{"formula": "Ta5Ge3", "sg": "I4/mcm, tetragonal", "xc": "vdW-DF-cx", "energy of formation [eV per atom]": -0.4}
{"formula": "Re4Si7", "sg": "Cm, monoclinic", "xc": "vdW-DF3-opt2", "energy of formation [eV per atom]": -0.4}
{"formula": "SmPO4", "sg": "P21/c, monoclinic", "lab value": "formation enthalpy -1966 kJ/mol (monazite, powder, 298.15 K, high temperature drop solution calorimetry)", "xc": "r2SCAN+D4", "energy of formation [eV per atom]": -3.3}
{"formula": "AlLiO2", "sg": "P41212, tetragonal", "lab value": "formation enthalpy -1188.7 kJ/mol (γ, 298.15 K, solution calorimetry)", "xc": "PBEsol", "energy of formation [eV per atom]": -2.8}
{"formula": "CdEr2S4", "sg": "Fd-3m, cubic", "xc": "SCAN", "energy of formation [eV per atom]": -1.9}
{"formula": "pyrite-type RuS2", "lab value": "formation enthalpy -0.695 eV/atom (298 K)", "xc": "BEEF-vdW, with its ensemble's spread", "energy of formation [eV per atom]": -0.5}
{"formula": "ceria (CeO2)", "sg": "Fm-3m, cubic", "lab value": "formation enthalpy -1089 kJ/mol (fluorite, 298 K)", "xc": "optB88-vdW", "energy of formation [eV per atom]": -3.7}
{"formula": "H4B2O4", "sg": "P21/c, monoclinic", "lab value": "H4B2O4 (phase not stated): formation enthalpy -1410 kJ/mol, or -1.461 eV/atom (single crystal, 298.15 K, solution reaction calorimetry)", "xc": "revPBE+D3", "energy of formation [eV per atom]": -1.3}
{"formula": "LaPO4", "sg": "P21/c, monoclinic", "lab value": "formation enthalpy -1994 kJ/mol (powder, 298 K, oxide melt solution calorimetry)", "xc": "LAK", "energy of formation [eV per atom]": -3.3}
{"formula": "Ti3O7H2", "sg": "C2/m, monoclinic", "xc": "r2SCAN+D4", "energy of formation [eV per atom]": -2.7}
{"formula": "rutile CrO2", "sg": "P42/mnm", "lab value": "formation enthalpy -2.01 eV/atom (298 K)", "xc": "r2SCAN0", "energy of formation [eV per atom]": -2.0}
{"formula": "layered perovskite RuSr2O4", "sg": "I4/mmm, tetragonal", "xc": "optB86b-vdW", "energy of formation [eV per atom]": -2.3}
{"formula": "chalcopyrite MgSiP2", "xc": "r2SCAN+D3", "energy of formation [eV per atom]": -0.5}
{"formula": "cubic Laves phase Al2Gd", "xc": "r2SCAN+D3", "energy of formation [eV per atom]": -0.6}
{"formula": "rock-salt NdN", "lab value": "formation enthalpy -73 kcal/mol, or -1.58 eV/atom (NaCl type)", "xc": "PBEsol", "energy of formation [eV per atom]": -1.5}
{"formula": "YCd4O(BO3)3", "sg": "Cm", "xc": "HSEsol", "energy of formation [eV per atom]": -2.2}